DFT results

## rutile-type calcium dibromide (P4₂/mnm, #136), -2% [110] uniaxial strain
PBEsol results
εs: 8

## Ga₃B₃N₄As₂ (P3m1, #156)
LDA results
computed bandgap: 0.0 eV

## Bi₂Sc₂Se₃Te₃ (Cm, #8)
PBE+D3(BJ) results
mass per unit volume: 6.563 g/cm3
mean NN distance: 2.801 Å
lattice parameter a: 14.29 Å
unit cell dimension b: 3.892 Å
cell parameter along the c axis: 10.27 Å
interaxial angle β in the conventional cell: 92.33 degrees

## Zr₃Se₂S₄ (P1̄, #2)
optB88-vdW results
hole effective mass mh* harmonically averaged over directions: 0.691 mₑ

## Ba₂CuS₃ (barium copper sulfide) (P6̄, #174)
PBEsol results
remark: doubtful: the average over energy may be far from the value at the Fermi level itself, and can even change the other way
electronic density of states near the Fermi level (within about 0.2 eV): 0.928 states/eV per atom
spin polarization P close to the Fermi level: -10.01 %

## Zn2TeSe (P-4m2), -0.5% biaxial strain in the (100) plane
PBE results
computed direct gap Eg,dir: 0.863 eV
experiment: unstrained ZnSe0.5Te0.5 (alloy, F-43m): band gap = 2.12 eV

## TaNb₂AsP₂ (Cm, #8), +2% [100] uniaxial strain
r2SCAN results
ΔE vs. the undeformed cell: 3.829 meV per atom
applied uniaxial stress (σ > 0 for tension): 3.890 GPa

## Ba₂CuCrF₈ (barium copper chromium fluoride) (Fmmm, #69), -1.5% isotropic strain within the (100) plane
PBE results
remark: doubtful
electronic density of states near the Fermi level (within about 0.4 eV): 0.389 states/eV per atom
spin polarization P close to the Fermi level: 43.31 %

## SiGe₅N₈ (Pm, #6), [010], [001] shear strain component = +1.5%
PBEsol results
ΔE vs. the undeformed cell: 0.597 meV per atom
τ: 1.056 GPa

## FeCoNi₆ intermetallic (P4/mmm, #123)
MEAM (force field) results
elastic stiffness c44: 115.8 GPa
isotropic Poisson ratio (VRH): 0.292
polycrystalline longitudinal sound velocity: 5.981 km/s
transverse elastic wave velocity in the polycrystal: 3.240 km/s
ΘD (elastic): 482.3 K

## Co₂Pd₂SiGe (P3m1, #156)
PBE results
electronic density of states near the Fermi level (within about 0.2 eV): 0.789 states/eV per atom

## ZrSnS4 (Cmmm)
PET-OMat-S (machine-learned potential) results
min. optical phonon freq. at Γ (imag. as negative): -39.24 cm⁻¹

## Zn₂AsF (R3m, #160), at a pressure of 2 GPa
PBEsol results
remark: doubtful
electronic density of states near the Fermi level (within about 0.2 eV): 0.046 states/eV per atom

## Li₂NiMn₃O₈ (lithium nickel manganese oxide) (R3̄m, #166), +1% biaxial strain parallel to (0001), zero out-of-plane strain
LDA+U results
remark: not the ground state
magnetization M: 0.8 μ_B/atom
experiment: unstrained LiNi0.5Mn1.5O4 (alloy, spinel): saturation moment per atom = 0.469 μB (4.2 K)

## Zn₃S₂Se (I4̄m2, #119), -1% isotropic strain within the (001) plane
Stillinger-Weber (force field) results
volume per atom: 21 A^3/atom

## GeSi5N8 (R-3m), -2% biaxial strain in the (0001) plane
GFN1-xTB (tight binding) results
volume per atom: 9 A^3/atom

## Ti₄PtZn intermetallic (C2/m, #12), constrained to the Zr₄PtZn lattice
PBE+rVV10L results
electronic density of states near the Fermi level (within about 0.2 eV): 0.942 states/eV per atom

## TiTaC₂ (titanium tantalum carbide) (P4/mmm, #123)
PBE results
formation enthalpy: -0.8 eV atom⁻¹

## GdAgPb (P63/mmc)
SevenNet-l3i5 (machine-learned potential) results
min. optical phonon freq. at Γ (imag. as negative): -71.28 cm⁻¹

## GaAl₂BN₄ (P3m1, #156)
SevenNet-0 (machine-learned potential) results
volume per atom: 10 A^3/atom

## CsLaCl₄ (cesium lanthanum chloride) (R3̄m, #166), at a pressure of 4.5 GPa
PBEsol results
volume strain εV: -12.49 %

## TiVMoSi₆ (titanium vanadium molybdenum silicide) (P2, #3)
PET-MAD-S 1.6 (machine-learned potential) results
formation enthalpy: -0.5 eV atom⁻¹

## hexagonal zinc(II) selenide, -0.5% [0001] uniaxial strain
Stillinger-Weber (force field) results
volume per atom: 23 A^3/atom
experiment: unstrained ZnSe (P63mc): volume = 22.39 Å³/atom (diffraction)

## Ag₂CoBi intermetallic (Fm3̄m, #225), constrained to the Ag₂CoSn lattice
PBEsol results
largest single-site spin moment (m_max): 1.377 μB